First-principles data

We ran DFT (PBEsol) on TiMoP$_{2}$ [P$\bar{3}$m1] (remark: without LO-TO splitting) and found that its top zone-centre optical mode is 422 1/cm.
We ran PET-MAD-S 1.6 (machine-learned potential) on Be$_{2}$Zn$_{2}$STe$_{3}$ [Pmm2] (remark: without LO-TO splitting) and found that its top zone-centre optical mode is 509 1/cm.
When AgGa$_{3}$As$_{2}$Se$_{2}$ [P$\bar{4}$m2] is calculated with DFT (PBEsol) (remark: without LO-TO splitting), the top zone-centre optical mode is 269 1/cm.
We ran hybrid DFT (HSE06) on the strontium palladium copper germanide SrPdCuGe2 [I-4m2] (4 GPa) (remark: without LO-TO splitting) and found that its top zone-centre optical mode is 217 1/cm.
When RhRuAl$_{2}$ [Fm$\bar{3}$m] (on the lattice of RhCoAl2) is calculated with DFT-LDA (remark: without LO-TO splitting), the top zone-centre optical mode is 391 1/cm.
When NbPdZn$_{2}$ [P4/mmm] is calculated with hybrid DFT (HSE06) (remark: without LO-TO splitting), the top zone-centre optical mode is 221 1/cm.
When Y$_{2}$PtAl [Amm2] is calculated with DFT (PBEsol) (remark: without LO-TO splitting), the top zone-centre optical mode is 289 1/cm.
We ran DFT (PBEsol) on ordered Mg$_{0.4}$Cd$_{0.6}$S [Imm2] (+2% biaxial strain in the (100) plane) (remark: without LO-TO splitting) and found that its top zone-centre optical mode is 338 1/cm.
We ran PET-OMat-S (machine-learned potential) on NaCaSeCl [R3m] (remark: without LO-TO splitting) and found that its top zone-centre optical mode is 228 1/cm.
When Rb$_{3}$In$_{2}$I$_{5}$ [C2/m] is calculated with DFT (PBEsol) (remark: without LO-TO splitting), the top zone-centre optical mode is 86 1/cm.
We ran DFT-LDA on β-PbO [Pbcm] (+0.5% biaxial strain in the (100) plane) (remark: without LO-TO splitting) and found that its top zone-centre optical mode is 425 1/cm.
We ran DFT (r2SCAN) on Ba3Lu4O9 [R3] (remark: without LO-TO splitting) and found that its top zone-centre optical mode is 685 1/cm.
We ran MACE-MPA-0+D3(BJ) (machine-learned potential) on orthorhombic Sb$_{2}$Se$_{3}$ (+2% uniaxial strain along [001], other dimensions held) (remark: without LO-TO splitting) and found that its top zone-centre optical mode is 204 1/cm. When unstrained Sb2Se3 (orthorhombic Pbnm, Pnma) is measured, the highest zone-centre phonon is 213.3 cm⁻¹ (single crystal, Raman spectroscopy).
We ran DFT-LDA on BaZnOSe [P3m1] (remark: without LO-TO splitting) and found that its top zone-centre optical mode is 535 1/cm.
When cubic CeO$_{2}$ (-4.5% biaxial strain in the (110) plane, other dimensions held) is calculated with DFT (r2SCAN) (remark: without LO-TO splitting), the top zone-centre optical mode is 524 1/cm. Experimentally, unstrained CeO2 (cubic fluorite, Fm-3m) has a highest zone-centre phonon of 464 cm⁻¹ (ceramic, 300 K, Raman scattering).
When γ-InSe (-2% uniaxial strain along [1-100]) is calculated with HSE06+D3 (remark: without LO-TO splitting), the top zone-centre optical mode is 233 1/cm. Experiment gives unstrained InSe (gamma (layered), R3m) a highest zone-centre phonon of 227 cm⁻¹ (Raman).